{"formula": "BiSb3Se4Te2", "sg": "Cm, #8", "case": "Cl(Se) defect (site 2 of 4), substitution level 1/12", "xc": "HSE06+D3(BJ)", "calculated widest band gap in the vicinity of the Fermi level [eV]": 0.649, "calculated E_LUMO − E_HOMO [eV]": 0.000}
{"formula": "scheelite-type lutetium orthovanadate", "case": "Er(V) defect, substitution level 1/4", "xc": "DFT (PBEsol)", "calculated widest band gap in the vicinity of the Fermi level [eV]": 1.898, "calculated E_LUMO − E_HOMO [eV]": 0.204, "experiment": "undoped LuVO4 (I41/amd): band gap = 3.79 eV (normal-incidence reflectance maximum)"}
{"formula": "chalcopyrite CdGeP2", "sg": "I-42d", "case": "Fe substituting for Cd, 1 in 8", "xc": "DFT (PBEsol)", "remark": "doubtful: the moment doesn't fit the electron count, so bands are partly filled on this k-mesh", "calculated widest band gap in the vicinity of the Fermi level [eV]": 0.241, "calculated E_LUMO − E_HOMO [eV]": 0.000, "experiment": "undoped CdGeP2 (I-42d): band gap = 1.72 eV"}
{"formula": "ordered Cd0.125Hg0.375Zn0.5S", "sg": "P3m1, #156", "xc": "r2SCAN0", "calculated widest band gap in the vicinity of the Fermi level [eV]": 2.129, "calculated E_LUMO − E_HOMO [eV]": 2.129}
{"formula": "ZrGeO4", "sg": "I41/a", "xc": "hybrid DFT (HSE06)", "calculated widest band gap in the vicinity of the Fermi level [eV]": 5.829, "calculated E_LUMO − E_HOMO [eV]": 5.829}
{"formula": "Cd3Hg2ZnS6", "sg": "P3m1", "case": "neutral Cd vacancy (site 3 of 3), 48-atom cell", "xc": "DFT (LDA)", "calculated widest band gap in the vicinity of the Fermi level [eV]": 0.394, "calculated E_LUMO − E_HOMO [eV]": 0.000}
{"formula": "ordered Cd0.5Hg0.5S0.5Se0.5", "sg": "Pm, #6", "case": "Mg(Cd) defect (site 1 of 2), substitution level 1/8", "xc": "hybrid DFT (HSE06)", "calculated widest band gap in the vicinity of the Fermi level [eV]": 0.887, "calculated E_LUMO − E_HOMO [eV]": 0.887}
{"formula": "Sn3O4", "sg": "P21/c", "case": "Ga substituting for Sn (3-fold site), 1 in 12", "xc": "GW (G0W0 from r2SCAN)", "calculated widest band gap in the vicinity of the Fermi level [eV]": 1.310, "calculated E_LUMO − E_HOMO [eV]": 1.310, "experiment": "Sn3O4 (P21/c): band gap = 2.46 eV (powder, nanostructure, UV-vis diffuse reflectance)"}
{"formula": "RbClF", "sg": "I4/mmm, #139", "case": "V(F)[0] defect, 30 atoms per supercell", "xc": "hybrid DFT (HSE06)", "calculated widest band gap in the vicinity of the Fermi level [eV]": 2.535, "calculated E_LUMO − E_HOMO [eV]": 2.535, "cell spin magnetic moment [μB]": 1, "maximum atom-resolved spin moment [μB]": 0.497}
{"formula": "ordered In0.8Ga0.2As", "sg": "I-4m2, #119", "case": "V(As)[0] defect (site 1 of 3), 30 atoms per supercell", "xc": "hybrid DFT (HSE06)", "calculated widest band gap in the vicinity of the Fermi level [eV]": 0.659, "calculated E_LUMO − E_HOMO [eV]": 0.000, "experiment": "In0.8Ga0.2As (alloy, zinc blende, F-43m): band gap = 0.51 eV (film, 300 K, photoluminescence)"}
{"formula": "ordered MgS0.25Te0.75", "sg": "Pmm2, #25", "xc": "hybrid DFT (HSE06)", "calculated widest band gap in the vicinity of the Fermi level [eV]": 2.627, "calculated E_LUMO − E_HOMO [eV]": 2.627}
{"formula": "Ni2TiMgSb2", "sg": "I-42d, #122", "xc": "hybrid DFT (HSE06)", "calculated widest band gap in the vicinity of the Fermi level [eV]": 0.541, "calculated E_LUMO − E_HOMO [eV]": 0.541, "experiment": "Ni2TiMgSb2 (alloy, F-43m): band gap = 0.22 eV (thermal activation of electrical conductivity)"}
{"formula": "Li2CaHfF8", "sg": "I-4", "case": "neutral H interstitial, 24-atom cell", "xc": "DFT (LDA)", "remark": "doubtful", "calculated widest band gap in the vicinity of the Fermi level [eV]": 2.530}
{"formula": "PoO2 (polonium dioxide)", "sg": "Fm-3m, #225", "case": "Te(Po) defect, substitution level 1/16", "xc": "r2SCAN+rVV10", "calculated widest band gap in the vicinity of the Fermi level [eV]": 1.689, "calculated E_LUMO − E_HOMO [eV]": 1.689}
{"formula": "HfTiFe2Ir2Ga2", "sg": "P-4m2", "xc": "hybrid DFT (HSE06)", "calculated widest band gap in the vicinity of the Fermi level [eV]": 1.224, "calculated E_LUMO − E_HOMO [eV]": 1.224}
{"formula": "ZnMg2O3", "sg": "Cmmm, #65", "case": "Au(Mg) defect (site 1 of 3), substitution level 1/16", "xc": "DD-PBE0", "calculated widest band gap in the vicinity of the Fermi level [eV]": 3.433, "calculated E_LUMO − E_HOMO [eV]": 3.433, "cell spin magnetic moment [μB]": 1, "maximum atom-resolved spin moment [μB]": 0.550}
{"formula": "γ-sodium molybdate", "case": "vanadium replacing molybdenum, substitution level 1/4", "xc": "r2SCAN+rVV10", "calculated widest band gap in the vicinity of the Fermi level [eV]": 3.865, "calculated E_LUMO − E_HOMO [eV]": 0.213, "experiment": "undoped Na2MoO4 (Fd-3m): optical gap = 4.57 eV (absorption edge from [F(R)hv]^2 plot, UV-Vis diffuse reflectance)"}
{"formula": "GaNa3I4", "sg": "I4/mmm, #139", "xc": "DD-RSH-CAM", "calculated widest band gap in the vicinity of the Fermi level [eV]": 3.306, "calculated E_LUMO − E_HOMO [eV]": 3.306}
{"formula": "Li2NaAsO4", "sg": "Pmn21, #31", "case": "N(O) defect (site 2 of 3), substitution level 1/16", "xc": "DD-PBE0", "calculated widest band gap in the vicinity of the Fermi level [eV]": 5.298, "calculated E_LUMO − E_HOMO [eV]": 5.298, "cell spin magnetic moment [μB]": 1, "maximum atom-resolved spin moment [μB]": 0.586}
{"formula": "MgGeP2 (magnesium germanium phosphide)", "sg": "I-42d, #122", "case": "Pd(Mg) defect, substitution level 1/8", "xc": "M06-SX", "remark": "doubtful", "calculated widest band gap in the vicinity of the Fermi level [eV]": 0.858, "experiment": "undoped MgGeP2 (sphalerite, F-43m): band gap = 2.0 eV"}
{"formula": "RbAgI2", "sg": "I-4m2", "case": "Br substituting for I, 1 in 18", "xc": "r2SCAN+D3(BJ)", "calculated widest band gap in the vicinity of the Fermi level [eV]": 2.811, "calculated E_LUMO − E_HOMO [eV]": 2.811}
{"formula": "BiMgO3", "sg": "R3, #146", "xc": "HISS", "calculated widest band gap in the vicinity of the Fermi level [eV]": 2.935, "calculated E_LUMO − E_HOMO [eV]": 2.935}
{"formula": "YGa6AlN8", "sg": "P-42m", "xc": "r2SCAN0", "calculated widest band gap in the vicinity of the Fermi level [eV]": 4.081, "calculated E_LUMO − E_HOMO [eV]": 4.081}
{"formula": "rhombohedral lanthanum gallate", "sg": "R-3c, #167", "case": "W(Ga) defect, substitution level 1/8", "xc": "DD-PBE0", "calculated widest band gap in the vicinity of the Fermi level [eV]": 3.070, "calculated E_LUMO − E_HOMO [eV]": 2.627, "cell spin magnetic moment [μB]": 3, "maximum atom-resolved spin moment [μB]": 1.530, "experiment": "undoped LaGaO3 (Pnma): band gap = 4.4 eV"}